Crystal; Symmetry; System; Functional; Remark; Result; observed
hexagonal close-packed aluminum; -; -; r2SCAN; -; N(E) within ~0.4 eV of EF 0.389 states/eV per atom; -
Cu2HfS3; P21/m; -; B1WC; -; "absorption edge at α = 10 μm⁻¹ 2.684 eV; 589 nm reflectivity 27.64 %; n at 589 nm 3.205; extinction coefficient at 589 nm 0.190; n at 193 nm 2.040; extinction coefficient at 193 nm 1.321"; -
Bi2IO4Yb; P4/mmm, no. 123; neutral missing Bi atom (v_Bi), pure-element reservoirs, 32-atom supercell; r2SCAN; doubtful; E_form 6.03 eV; -
InGaP2; P3m1; (11-20) surface, 4.0 Å film; HSE06@PBE; -; theoretical Eg 2.60 eV; bulk InGaP2 (alloy, F-43m): band gap = 1.9 eV (295 K)